According to SevenNet-l3i5 (machine-learned potential), Ir2CoNiCu2Al6 (space group I4mm, No. 107) has a ΔE_f of -0.63 eV/atom.
According to HSE06+D3(BJ), CGa4Cl6O (space group R3m) has a calculated bandgap energy of 3.61 eV.
According to PET-OMAD-S (machine-learned potential), ordered Li3Sb0.5As0.5 (space group P4/nmm, No. 129) (superlattice, 2/2 stacking) has a ΔE_f of -0.68 eV/atom.
At the HSE06 level, InAl3NSb3 (space group R3m, No. 160) (remark: without LO-TO splitting) shows a highest Γ-point phonon frequency of 531 1/cm.
At the PBEsol+D3(BJ) level, AgSnF6 (space group P-1, No. 2) (under biaxial strain of +3% in the (001) plane) shows a D(E) averaged from about 0.2 eV below to about 0.2 eV above E_F of 0.654 states/eV per atom.
At the BEEF-vdW level, Sc3S4 (space group I4/mmm, No. 139) (under biaxial strain of +0.8% in the (100) plane) shows a D(E) averaged from about 0.2 eV below to about 0.2 eV above E_F of 0.308 states/eV per atom, a strain energy per atom of 1.406 meV per atom and a mean in-plane normal stress in the tension-positive convention of 1.507 GPa.
At the optB86b-vdW level, Mo4Ir3Pt (space group Cmm2, No. 35) shows a V/N of 14.9 Å3/atom.
At the SevenNet-l3i5 (machine-learned potential) level, Mg2Cd4TeSSe4 (space group C2/m, No. 12) (under biaxial strain of -2.25% in the (001) plane) (remark: without LO-TO splitting) shows a highest Γ-point phonon frequency of 240 1/cm.
At the r²SCAN level, Ti4Al3 (space group P6/mmm, No. 191) (sheared by +1.5% between the [1-100] and [0001] axes) shows an average nearest-neighbor distance of 2.569 Å, a minimum distance from Al to its nearest neighbors of 2.574 Å and a maximum first-shell bond length around aluminum of 2.909 Å.
According to HSE06, sodium metatantalate (space group R3c, No. 161) has a calculated bandgap energy of 3.92 eV. Measurements on NaTaO3 (perovskite, Pnma) find a band gap of 4.0 eV (powder, diffuse reflectance).
According to r²SCAN, Pt5In (space group P2/m, No. 10) has a D(E) averaged from about 0.4 eV below to about 0.4 eV above E_F of 0.798 states/eV per atom.
According to TM, Cs2NaLiSe2 (space group P-4m2, No. 115) has a V/N of 30.5 Å3/atom.
According to optB88-vdW, Zr2MoPt (space group Fm-3m, No. 225) has a D(E) averaged from about 0.2 eV below to about 0.2 eV above E_F of 0.463 states/eV per atom and a mean Fermi velocity ⟨v_F⟩ of 4.309 10⁵ m/s.
According to PBEsol, molybdenum diarsenide (space group C2/m, No. 12) (uniaxial [001] strain of +3%) has a D(E) averaged from about 0.2 eV below to about 0.2 eV above E_F of 0.309 states/eV per atom, a strain energy per atom of 9.870 meV per atom and a uniaxial stress (+ tensile, − compressive) of 6.550 GPa.
At the HSE06 level, NaAlAsH (space group P63mc, No. 186) (constrained to the NaAlPH lattice) shows a lowest zone-center optical phonon frequency (negative if imaginary) of 64.56 1/cm.
At the HSE06 level, Zr2PdH2 (space group I4/mmm, No. 139) shows a ΔE_f of -0.63 eV/atom.
At the LDA level, Ba2SeF2 (space group I4/mmm, No. 139) shows an electron band mass of 1.01 mₑ.
According to LAK, Sn3GeRuP4 (space group P1, No. 1) has a hole effective mass m_h* harmonically averaged over directions of 1.305 mₑ.
At the HSE06 level, Sr2Mn2OTe2F2 (space group I4/mmm) (on the lattice of Sr2Mn2OSe2F2) shows a net magnetization of 0.00 μB/atom.
At the PBEsol level, HfSc2B6 (space group P6/mmm) (remark: without LO-TO splitting) shows a highest Γ-point phonon frequency of 817 1/cm.
According to HSE12s, NiGe (space group P213) has a calculated bandgap energy of 0.00 eV.
According to PET-OMat-S+D3(BJ) (machine-learned potential), MgCdZn4S6 (space group Pmm2, No. 25) has a shear modulus (VRH average) of 26.21 GPa, an E_Hill of 69.90 GPa, a VRH Poisson's ratio of 0.333, a polycrystalline longitudinal sound velocity of 5.165 km/s, a S-wave velocity of the polycrystalline material of 2.583 km/s and a Debye temperature from elastic constants of 313.7 K.
At the HSE06 level, iron orthotantalate (space group I-4m2, No. 119) (under biaxial strain of -2.4% in the (001) plane) shows a V/N of 12.2 Å3/atom.
According to r²SCAN, Cs2H6GeO6 (space group R-3, No. 148) has a bulk modulus of 19 GPa.